We ran r2SCAN meta-GGA on δ-Ta2O5 (No. 191) and found that its volume is 13 Å³ per atom. In the lab, Ta2O5 (Pmmm) shows a volume of 12.73 Å³/atom (diffraction).
We ran r2SCAN+rVV10 on TlLaTe2 (No. 123) and found that its volume is 33 Å³ per atom.
We ran DFT (PBE) on DyPt2Si (Pnma) and found that its volume is 18 Å³ per atom.
When NiCrF6 (R-3) is calculated with DFT (PBE), the volume is 12 Å³ per atom.
We ran r2SCAN+rVV10 on RbS (Cmce) and found that its volume is 35 Å³ per atom. As measured, RbS (R-3m) has a volume of 39.38 Å³/atom (diffraction).
We ran r2SCAN+U+rVV10 on KNiCl3 (No. 140) and found that its volume is 22 Å³ per atom. Measurements on KNiCl3 (P63cm) find a volume of 23.80 Å³/atom (diffraction).
We ran r2SCAN meta-GGA on TiAu2 (No. 63) and found that its volume is 17 Å³ per atom. Measurements on TiAu2 (I4/mmm) find a volume of 16.74 Å³/atom (diffraction).
We ran r2SCAN meta-GGA on NbSe2Cl2 (No. 12) and found that its volume is 25 Å³ per atom. In experiments on NbSe2Cl2 (P-1), the volume is 23.68 Å³/atom (diffraction).
We ran r2SCAN meta-GGA on K3CuO2I (No. 11) and found that its volume is 30 Å³ per atom.
We ran HSE06 hybrid DFT on Sr2LuTa3O11 (P21/m) and found that its volume is 13 Å³ per atom.
When K2CuO3 (No. 63) is calculated with r2SCAN meta-GGA, the volume is 18 Å³ per atom.
When BaCu2Te2 (I4/mmm) is calculated with r2SCAN meta-GGA, the volume is 26 Å³ per atom.
We ran r2SCAN meta-GGA on CaMn4Sn2 (No. 136) and found that its volume is 21 Å³ per atom.
We ran r2SCAN+rVV10 on ZrAsBr (No. 59) and found that its volume is 27 Å³ per atom.
When Ti5VIr2 (P-4m2) is calculated with r2SCAN meta-GGA, the volume is 15 Å³ per atom.
We ran BEEF-vdW on anti-Ruddlesden-Popper Ca4Sb2O and found that its volume is 26 Å³ per atom. As measured, Ca4Sb2O (I4/mmm) has a volume of 25.53 Å³/atom (diffraction).